Within HSE06, Ni2PdCo (space group P4/mmm) (remark: doubtful: it relaxed to a cell whose proportions differ from the given one's by over 8%) is found to have a total magnetic moment per atom of 1.08 μB/atom.
NiRuSrO6 (space group P312) was studied in HSE06, where its total magnetic moment per atom equals 0.22 μB/atom.
D019 Co3Mo (space group P63/mmc) was studied in PBEsol, where its total magnetic moment per atom equals 0.19 μB/atom.
NaBaAgVSe4 (space group I-4) was studied in optB88-vdW, where its total magnetic moment per atom equals 0.12 μB/atom.
Within HSE12s, Cu3Ti (space group I4/mmm) (in the TiAl3 lattice) is found to have a total magnetic moment per atom of 0.26 μB/atom.
Within rVV10+U, CrRbS2 (space group R3m) ((10-10) biaxial strain, ε = +1%) is found to have a total magnetic moment per atom of 0.75 μB/atom.
Within PBEsol, Ni5Au (space group P4/mmm) is found to have a total magnetic moment per atom of 0.46 μB/atom.
Ca3VO4 (space group Cmmm) was studied in MS2 (remark: not the ground state), where its total magnetic moment per atom equals 0.38 μB/atom.
RhKF6 (space group R-3) was studied in mBEEF, where its total magnetic moment per atom equals 0.25 μB/atom.
Within r2SCAN, Mn3Al2Nb (space group P4/mmm) (in the HfAl2Mn3 lattice) is found to have a total magnetic moment per atom of 1.45 μB/atom.
MnScAsO (space group P4/nmm) ((001) biaxial strain, ε = -0.5%) was studied in PBEsol, where its total magnetic moment per atom equals 0.38 μB/atom.
When unstrained EuC2 (C2/c) is measured, the saturation moment per atom is 2.233 μB (ceramic, 2.5 K, vibrating sample magnetometry up to 14 T). EuC2 (space group I4/mmm) (+1% biaxial strain in the (001) plane) was studied in r2SCAN, where its total magnetic moment per atom equals 2.28 μB/atom.
Within r2SCAN+rVV10, Au2CrO2 (space group P-3m1) (-1% biaxial strain in the (0001) plane) (remark: doubtful: the k-mesh, or the interpolation on it, may be too coarse) is found to have a total magnetic moment per atom of 0.54 μB/atom.
Within LDA, Ir3Fe (space group I4/mmm) is found to have a total magnetic moment per atom of 0.57 μB/atom.
Within r2SCAN, RuLiF6 (space group P312) ((0001) biaxial strain, ε = -1.2%) is found to have a total magnetic moment per atom of 0.38 μB/atom.
infinite-layer NiLaO2 was studied in r2SCAN (remark: doubtful), where its total magnetic moment per atom equals 0.23 μB/atom.
ZrGd3O (space group P-4m2) (ε_[001] = -3%, uniaxial) was studied in HSE06, where its total magnetic moment per atom equals 0.00 μB/atom.
MgTaNi2 (space group Fm-3m) (on the lattice of MgTaRu2) was studied in BEEF-vdW, where its total magnetic moment per atom equals 0.00 μB/atom.
GdIr2Ga2 (space group I4/mmm) (-1% uniaxial strain along [001]) was studied in HSE06, where its total magnetic moment per atom equals 1.44 μB/atom.
Within optB86b-vdW, SnNiAg2S4 (space group Fmm2) is found to have a total magnetic moment per atom of 0.00 μB/atom.
Within LDA, CuPdCo (space group Imm2) is found to have a total magnetic moment per atom of 0.66 μB/atom.
trinickel silicide (space group I4/mmm) (in the Ni3Ge lattice) was studied in BLYP, where its total magnetic moment per atom equals 0.00 μB/atom.
NiRbPF6 (space group P3) was studied in LDA, where its total magnetic moment per atom equals 0.22 μB/atom.
PdCo8 (space group I4/mmm) was studied in HSE06 (remark: doubtful: the cell isn't fully relaxed), where its total magnetic moment per atom equals 1.79 μB/atom.
Within PBEsol, Fe3V (space group Pm-3m) (ε_[111] = -0.5%, uniaxial) (remark: doubtful) is found to have a total magnetic moment per atom of 0.67 μB/atom.
Within LDA, VYOSe2 (space group C2/m) (under 5 GPa) is found to have a total magnetic moment per atom of 0.39 μB/atom.
Rb2MnI5Br (space group I4mm) was studied in PBEsol+SOC, where its total magnetic moment per atom equals 0.35 μB/atom.
FeCu2I4 (space group I-42m) was studied in PBEsol, where its total magnetic moment per atom equals 0.00 μB/atom.
Ca2MnO3 (space group Immm) was studied in r2SCAN+rVV10, where its total magnetic moment per atom equals 0.57 μB/atom.
CoFe2Mn (space group R-3m) was studied in rev-vdW-DF2, where its total magnetic moment per atom equals 2.32 μB/atom.
CoCu2Ba2O2Se2 (space group I4/mmm) was studied in r2SCAN+SOC, where its total magnetic moment per atom equals 0.24 μB/atom.
In the lab, Au4Mn (I4/m) shows a saturation moment per atom of 0.82 μB (tetragonal Ni4Mo-type, 4 K, SQUID magnetometry). Within LDA (VWN), Au4Mn (space group I4/m) is found to have a total magnetic moment per atom of 0.82 μB/atom.